Simulation summary

IrPtSi₂(0 0 1) (P2₁/m), 6.0 Å film by r²SCAN+SOC (remark: doubtful: it includes the strain energy of another functional's geometry) → surface formation energy 2.0 J/m2
MgZn₄O₅ (I4̄) by PBEsol+D3(BJ) → calculated largest eigenvalue gap in the neighborhood of the Fermi level 1.293 eV, calculated energy gap between occupied and unoccupied states 1.293 eV [measured: Mg0.2Zn0.8O (wurtzite, P63mc): band gap = 3.58 eV (film, 300 K, UV-Vis transmittance and reflectance)]
alpha-PbO2-type GeO₂ by r2SCAN → calculated bandgap 2.7 eV [measured: GeO2 (rutile, P42/mnm): band gap = 4.6 eV (single crystal, spectroscopic ellipsometry)]
WMoSe₄ (Pmmn), sheet, 2 layers by HSE06@PBE → calculated bandgap 1.8 eV [measured: Mo0.5W0.5Se2 (monolayer, P63/mmc): optical gap = 1.57 eV (monolayer, 300 K, photoluminescence)]
wurtzite ZnTe(112̄0), 8.5 Å film by PBEsol → conduction band minimum below the vacuum level 3.2 eV [measured: ZnTe (cubic, F-43m): electron affinity = 3.53 eV (298 K)]
Sr₂GaSbO₆ (P4/mbm) by HSE06@PBE → calculated largest eigenvalue gap in the neighborhood of the Fermi level 2.381 eV, calculated energy gap between occupied and unoccupied states 2.381 eV [measured: Sr2GaSbO6 (B-site ordered tetragonal double perovskite, I4/m): band gap = 3.83 eV (powder, 300 K, diffuse reflectance)]
W₃Ni(1 1 1) (Pm3̄m), 11.2 Å film by optB88-vdW → electron work function 5.3 eV
Hg₂GeO₄ (Fddd), sheet, 2 layers by optB88-vdW → conduction band minimum below the vacuum level 4.3 eV
zinc-blende InSb(1 1 0) (F4̄3m), 6.9 Å film by PBEsol → conduction band minimum below the vacuum level 4.5 eV [measured: electron affinity = 4.59 eV (single crystal, (110) face, photoelectric threshold minus gap)]
Fe₂SbAsS₂(0 1 0) (Pc), 5.8 Å film by PBE (remark: doubtful) → calculated minimum direct energy gap 0.274 eV
tetragonal HfO₂(1 0 0), 7.1 Å film by LDA (remark: doubtful: it includes the strain energy of another functional's geometry) → surface formation energy 1.4 J/m2
Hf₃ZrTi₂N₆ (Pm), C on the N site (C_N) (site 6 of 6), 1 in 12 by PBE → density of electronic states g(E) within roughly 0.4 eV on either side of the Fermi level 0.353 states/eV per atom
Tl2PbSnTe4 (C2/m) by PBEsol → formation energy per atom -0.2 eV per atom
GeSc₂Se₂Te₂(1 0 0) (Imm2), 8.4 Å film by PBEsol → mean nearest-neighbour (NN) spacing 2.657 Å, separation of the film's two opposite outermost atomic planes 6.752 Å, closest atom–atom distance 2.531 Å
Sb₂SeTe₂ (R3m), sheet, 3 layers by PET-MAD-S 1.6+D3(BJ) (machine-learned potential) → cleaving energy 0.4 J/m2
Bi₂SeTe₂ (R3m) by LDA (remark: doubtful: it includes the strain energy of another functional's geometry) → formation energy per atom -0.2 eV per atom [measured: Bi2SeTe2 (R-3m): formation enthalpy = -101.6 kJ/mol (powder, 298 K, EMF of concentration cells)]
RhCo(112̄0) (R3̄m), 6.5 Å film by PBEsol → mean nearest-neighbour (NN) spacing 2.468 Å, separation of the film's two opposite outermost atomic planes 5.112 Å, closest atom–atom distance 2.376 Å
C2As2Te (P-3m1) by LDA → calculated bandgap 0.0 eV
RhIr₃O₈ (Cmmm), In on the Ir site (In_Ir) (site 2 of 2), 1 in 6 by PBEsol → density of electronic states g(E) within roughly 0.4 eV on either side of the Fermi level 0.489 states/eV per atom
Pd₄S(0 0 1) (P4̄2₁c), 8.3 Å film by r2SCAN → density of electronic states g(E) within roughly 0.2 eV on either side of the Fermi level 0.558 states/eV per atom
AgAl₆ (C2/m), neutral Ag vacancy (V_Ag), 28-atom cell by PBE → density of electronic states g(E) within roughly 0.4 eV on either side of the Fermi level 0.414 states/eV per atom
211 MAX phase V₂AlC, In on the Al site (In_Al), 1 in 8 by SevenNet-l3i5 (machine-learned potential) → substitutional energy 0.7 eV
hexagonal La₂O₂S, neutral native O interstitial (Oᵢ), 30-atom cell, from the pure elements by PBEsol → defect formation enthalpy ΔHf -0.6 eV
Fe₂CoNi₂ (I4/mmm) by r2SCAN → magnetization M 1.7 Bohr magnetons per atom